[HSE06+D3] cubic Laves phase lanthanum dialuminide: single-crystal elastic constant C33 = 168 GPa, single-crystal elastic constant C44 = 48.4 GPa, single-crystal elastic constant C66 = 48.4 GPa
[PBE+D3] filled skutterudite LaFe4Sb12: net magnetization = 0.06 μB/atom
[DFT (PBE)] Pb5Ge3O11 (space group P3): incompressibility = 31 GPa [measured: bulk modulus 39.44 GPa (trigonal, single crystal, 298 K, Hill average of single-crystal constants, adiabatic, resonance)]
[HSEsol] m-lanthanum vanadate (remark: the highest of several in any direction): longitudinal-optical (LO) phonon frequency at the Brillouin zone center = 984 cm-1
[DFT (PBE)] CdCl2-type nickel chloride (space group R-3m): lattice parameter a = 3.495 angstrom, cell length c = 20.061 angstrom [measured: a = 3.483, c = 17.4 Å (diffraction)]
[BLYP] NaCl-type ytterbium monoselenide: incompressibility = 43 GPa [measured: bulk modulus 61 GPa]
[LAK] Cu2ZnSnSe4 (CZTSe) (space group I-42m): lattice parameter a = 5.788 angstrom, cell length c = 11.657 angstrom [measured: a = 5.688, c = 11.338 Å (diffraction)]
[DFT (r2SCAN)] lithium copper titanium sulfide (LiCu3TiS4) (space group P-43m): mean atomic volume = 18.2 A^3/atom
[hybrid DFT (HSE06)] cerium cobalt boride (CeCo3B2) (space group P6/mmm): lattice parameter a = 5.234 angstrom, cell length c = 2.948 angstrom [measured: a = 5.057 Å (298 K)]
[r2SCAN0] rocksalt sodium bromide (space group Fm-3m): incompressibility = 22 GPa [measured: bulk modulus 19.47 GPa (298 K, isothermal)]
[vdW-DF2] 3R-indium monoselenide: formation energy = -0.52 eV per atom [measured: formation enthalpy -118 kJ/mol (at 298 K)]
[DFT-LDA] BaSm2ZnO5 (space group Pnma): lattice parameter a = 12.352 angstrom, b lattice parameter = 5.715 angstrom, cell length c = 7.080 angstrom [measured: a = 7.204, b = 12.588, c = 5.812 Å (orthorhombic green phase (BaY2CuO5 type), (Pbnm setting, x-ray powder Rietveld refinement, on the paper's own axes)]
[DFT-LDA] orthorhombic aluminum tungstate (remark: the highest of several in any direction): longitudinal-optical (LO) phonon frequency at the Brillouin zone center = 1062 cm-1
[r2SCAN+D3] Cu2O(SO4) (space group C2/m): mean atomic volume = 11.7 A^3/atom [measured: volume 11.94 Å³/atom (diffraction)]
[r2SCANh] CsSCN (cesium thiocyanate) (space group Pnma): polycrystalline shear modulus G = 4.98 GPa, polycrystalline Young's modulus E = 13.3 GPa, isotropic Poisson's ratio = 0.334, single-crystal elastic constant C11 = 19.4 GPa, single-crystal elastic constant C12 = 6.8 GPa, single-crystal elastic constant C13 = 14.3 GPa
[PBE+U] δ-molybdenum mononitride (space group P6_3mc) (remark: in the listed cell's axes, as a mean over any domains of the calculated Pbcm structure): single-crystal elastic constant C11 = 314 GPa, single-crystal elastic constant C12 = 119 GPa, single-crystal elastic constant C13 = 136 GPa, single-crystal elastic constant C33 = 554 GPa, single-crystal elastic constant C44 = 188 GPa, single-crystal elastic constant C66 = 97.9 GPa